Calculated properties

1. Sr4BiAs in Cmcm, orthorhombic: hybrid DFT (HSE06) cell volume per atom 36.5 Å3/atom
2. ordered In0.5Ga0.25Al0.25Sb in I-4, tetragonal: DFT-LDA cell volume per atom 30.7 Å3/atom
3. HfPdAgAl in F-43m, cubic: LAK cell volume per atom 17.6 Å3/atom
4. TiVAl2 in I4/mmm, tetragonal: DFT (PBEsol) cell volume per atom 14.8 Å3/atom
5. RuPt3Cu2Al6 in I4mm: DFT (PBEsol) cell volume per atom 13.6 Å3/atom
6. Ta2CoAl3 in R-3m, rhombohedral: DFT (r2SCAN) cell volume per atom 14.5 Å3/atom
7. Cs2InGaSe4 in C2: DFT (r2SCAN) cell volume per atom 36.8 Å3/atom
8. ZnTa2O6 in Imm2, orthorhombic: DFT (r2SCAN) cell volume per atom 12.0 Å3/atom; vs experiment: ZnTa2O6 (Pbcn): volume 11.32 Å³/atom (diffraction)
9. K2CdGeTe4 in I-4, tetragonal: DFT (r2SCAN) cell volume per atom 38.2 Å3/atom
10. Hg3In3AsP2Se3 in Cm, monoclinic: hybrid DFT (HSE06) cell volume per atom 27.8 Å3/atom
11. HgGa2Se2 in R-3m, rhombohedral: DFT (PBEsol) (remark: doubtful: it relaxed to a cell whose proportions differ from the given one's by over 8%) cell volume per atom 26.2 Å3/atom
12. BiSbS2F2 in Pmn21, orthorhombic: HSE06+D3(BJ) cell volume per atom 18.0 Å3/atom
13. NiAs-type AlP in P63/mmc, at 8 GPa: DFT (PBEsol) cell volume per atom 14.9 Å3/atom
14. CrCuSi2Te6 in R3: rVV10 cell volume per atom 27.6 Å3/atom
15. L21 FeCo2Ge, ε_[111] = +1.6%, uniaxial: MS0 cell volume per atom 11.6 Å3/atom
16. AgZnInTe2Se in P1, triclinic: HISS cell volume per atom 29.9 Å3/atom
17. NaMgAsO4 in I-4, tetragonal: PET-OMat-S+D3(BJ) (machine-learned potential) cell volume per atom 15.3 Å3/atom
18. ordered Cs1.5Rb1.5AuBr2 in C2/m, monoclinic: MACE-MPA-0 (machine-learned potential) cell volume per atom 45.6 Å3/atom
19. Sc2PdCu in P4/mmm: vdW-DF-cx cell volume per atom 17.1 Å3/atom
20. C54 TiGe2 in Fddd: PET-OMat-S (machine-learned potential) cell volume per atom 16.2 Å3/atom; vs experiment: volume 15.97 Å³/atom (diffraction)
21. Ti6Ga2N in P-3m1: HSE12s cell volume per atom 14.6 Å3/atom
22. Sr3Ga3Ge2SbO14 in P321, +1.5% biaxial strain in the (0001) plane: DFT (PBEsol) cell volume per atom 13.7 Å3/atom
23. MgBe2P2 in P-3m1, trigonal: DFT (PBEsol) cell volume per atom 14.1 Å3/atom
24. TaRh2B4 in Immm, orthorhombic, ε_[001] = -1.5%, uniaxial: SevenNet-0 (machine-learned potential) (remark: doubtful: it relaxed to a cell whose proportions differ from the given one's by over 8%) cell volume per atom 9.8 Å3/atom
25. In2AlP2As in I-4m2, tetragonal, at 1 GPa: SG4 cell volume per atom 24.0 Å3/atom
26. MoN2 in P63/mmc, +1.6% uniaxial strain along [1-100]: DFT (r2SCAN) cell volume per atom 9.6 Å3/atom
27. LaY2Cu in P4/mmm, tetragonal: DFT (PBEsol) cell volume per atom 26.4 Å3/atom
28. ordered RbVBr2.5Cl0.5 in Amm2, orthorhombic: DFT (r2SCAN) (remark: not the ground state) cell volume per atom 30.4 Å3/atom
29. Cs5H3F2 in C2/m, monoclinic: r2SCAN+D4 cell volume per atom 29.3 Å3/atom
30. ordered In0.25Ga0.75P0.75Sb0.25 in P3m1, trigonal: DFT (r2SCAN) cell volume per atom 23.7 Å3/atom
31. Pt2B in P63/mmc: DFT-LDA cell volume per atom 12.4 Å3/atom
32. NbW2Mo in F-43m, cubic: PET-OMAD-S (machine-learned potential) cell volume per atom 16.0 Å3/atom